Computed values

MoSSe, P(S) defect in a sheet, in-plane εxx = εyy = +1%, 1/12 substitution
functional: PBEsol
unit cell dimension a: 3.232 Å
thickness d from the bottommost to the topmost atom: 3.211 Å
avg. dopant–NN distance (3 neighbors): 2.383 Å
per-atom area change ΔA/A0: 0.000 %

ZnCdIn4S8 (space group I-4m2), Sn substituting for In, 1 in 8
functional: PBEsol
unit cell dimension a: 7.603 Å
cell length c: 10.75 Å
avg. dopant–NN distance (6 neighbors): 2.655 Å
relative variation of the volume per atom: 0.728 %

monoclinic Mg₂Cd₃SeTe₄ (space group Cm, No. 8)
functional: PBE
unit cell dimension a: 23.79 Å
cell parameter along the b axis: 4.581 Å
cell length c: 6.431 Å
ρ: 4.800 g/cm^3
mean NN distance: 2.758 Å
conventional unit-cell parameter β: 105.7 deg

monoclinic InAl₅As₆ (space group Cm, No. 8), Zn(Al) defect (site 1 of 5), doped with 6.67% zinc
functional: PBEsol
unit cell dimension a: 15.08 Å
cell parameter along the b axis: 4.037 Å
cell length c: 9.678 Å
avg. dopant–NN distance (4 neighbors): 2.447 Å
relative variation of the volume per atom: -0.269 %

orthorhombic CoNiB (space group Ima2, No. 46)
functional: PBE
unit cell dimension a: 4.210 Å
cell parameter along the b axis: 4.973 Å
cell length c: 4.977 Å
ρ: 8.188 g/cm^3
mean NN distance: 2.116 Å
shortest interatomic distance d_min: 2.105 Å

monoclinic NaCuO₂ (space group C2/m, No. 12)
functional: PBE
unit cell dimension a: 6.665 Å
cell parameter along the b axis: 2.771 Å
cell length c: 6.121 Å
ρ: 4.032 g/cm^3
mean NN distance: 1.992 Å
conventional unit-cell parameter β: 120.3 deg
measured: a = 6.351, b = 2.747, c = 6.103 Å (powder, time-of-flight neutron diffraction, on the paper's own axes)

YRh2Ge2 (space group I4/mmm), Si substituting for Ge, 10% Si
functional: r²SCAN
unit cell dimension a: 4.102 Å
cell length c: 10.27 Å
avg. dopant–NN distance (5 neighbors): 2.387 Å
relative variation of the volume per atom: -0.673 %

monoclinic Sn₂PtSSe₅ (space group Cm, No. 8), As(Se) defect (site 2 of 3), doped with 10% arsenic
functional: PBE+D3(BJ)
unit cell dimension a: 6.587 Å
cell parameter along the b axis: 11.46 Å
cell length c: 5.467 Å
avg. dopant–NN distance (3 neighbors): 2.646 Å
relative variation of the volume per atom: -3.590 %

pyrochlore Y₂Hf₂O₇, In(Hf) defect, 1 in every 8 substituted
functional: PBE
unit cell dimension a: 10.52 Å
avg. dopant–NN distance (6 neighbors): 2.160 Å
relative variation of the volume per atom: 0.459 %

InSb-I
functional: PBE
unit cell dimension a: 6.636 Å
ρ: 5.377 g/cm^3
mean NN distance: 2.873 Å
shortest interatomic distance d_min: 2.873 Å
measured: a = 6.479 Å (cubic), density 5.775 g/cm³ (cubic, 300 K)

rhombohedral ordered AlP₀.₇₅As₀.₂₅ (space group R3m, No. 160), Ga(Al) defect (site 3 of 4), 1 in every 16 substituted
functional: PBE
unit cell dimension a: 3.933 Å
cell length c: 38.52 Å
avg. dopant–NN distance (4 neighbors): 2.403 Å
relative variation of the volume per atom: 0.025 %

TaWS₄, nanosheet
functional: PBE
unit cell dimension a: 3.277 Å
mean NN distance: 2.436 Å
thickness d from the bottommost to the topmost atom: 3.137 Å
mean separation ⟨d⟩ between tantalum and its 6 closest neighbors: 2.466 Å
mean separation ⟨d⟩ between tungsten and its 6 closest neighbors: 2.433 Å

orthorhombic TaNb₂CN₂ (space group Imm2, No. 44)
functional: PBE
unit cell dimension a: 3.129 Å
cell parameter along the b axis: 4.405 Å
cell length c: 9.618 Å
ρ: 10.19 g/cm^3
mean NN distance: 2.176 Å
shortest interatomic distance d_min: 2.136 Å

α-Si₃N₄ (space group P31c, No. 159), O(N) defect (site 1 of 4), 1 in every 16 substituted
functional: PBE
unit cell dimension a: 7.878 Å
cell length c: 5.709 Å
avg. dopant–NN distance (3 neighbors): 1.898 Å
relative variation of the volume per atom: 2.019 %

rutile WO₂ (space group P4₂/mnm, No. 136)
functional: PBEsol
unit cell dimension a: 4.955 Å
cell length c: 2.670 Å
ρ: 10.94 g/cm^3
mean NN distance: 1.964 Å
shortest interatomic distance d_min: 1.964 Å
measured: WO2 (P21/c): density 10.8 g/cm³

HfTi2N3 (space group P-3m1), W substituting for Hf, 1 in 4
functional: r²SCAN
unit cell dimension a: 3.059 Å
cell length c: 7.489 Å
avg. dopant–NN distance (6 neighbors): 2.221 Å
relative variation of the volume per atom: -1.281 %